Calculated properties

compound & symmetry & method & shear modulus μ [GPa] & Young's modulus (Y) [GPa] & Poisson's coefficient ν & D_calc [g/cc] & bulk modulus [GPa] & universal elastic anisotropy (AU) & measured \\
\hline
MgHfNiIr & F-43m & r²SCAN & 49.2 & 134 & 0.37 & 12.2 & 167 & 2.6 & - \\
tetragonal Zr8In & I4/mmm & r²SCAN & 41.1 & 108 & 0.31 & 6.78 & 93.3 & 0.87 & - \\
HgNiF6 & R-3 & r²SCAN+U & 14.5 & 38.5 & 0.33 & 6.16 & 36.9 & 7.6 & - \\
tetragonal Ta2MnFe5B2 & P4/mbm & r²SCAN & 134 & 329 & 0.23 & 10.9 & 197 & 0.27 & - \\
monoclinic NaN3 & C2/m & r²SCAN & 10.2 & 27.2 & 0.33 & 1.93 & 20.4 & 6.7 & bulk modulus 17.56 GPa (equation of state); NaN3 (hexagonal, R-3m): density 1.846 g/cm³ (293 K) \\
monoclinic C4H7LiO6 & P21/c & r²SCAN+rVV10 & 10.2 & 26.5 & 0.29 & 1.69 & 18.8 & 2.4 & - \\
monoclinic HfGe2O6 & C2/c & r²SCAN & 49.4 & 125 & 0.27 & 5.53 & 89.8 & 0.37 & - \\
orthorhombic Ag2BiO3 & Pnn2 & r²SCAN & 12.7 & 36.5 & 0.44 & 8.60 & 105 & 6.3 & - \\
LaPd2F11 & I4/mcm & r²SCAN & 33.8 & 88.4 & 0.31 & 4.50 & 76.4 & 0.56 & - \\
tetragonal ScPd6Bi & P4/mmm & r²SCAN & 57.1 & 152 & 0.33 & 11.3 & 151 & 0.22 & - \\
hexagonal Ca2Au3In6 & P-62m & r²SCAN & 19.0 & 51.8 & 0.36 & 8.21 & 61.7 & 0.22 & - \\
Fe3ZnAl4 & P4/mmm & r²SCAN & 80.1 & 199 & 0.24 & 5.39 & 127 & 0.85 & - \\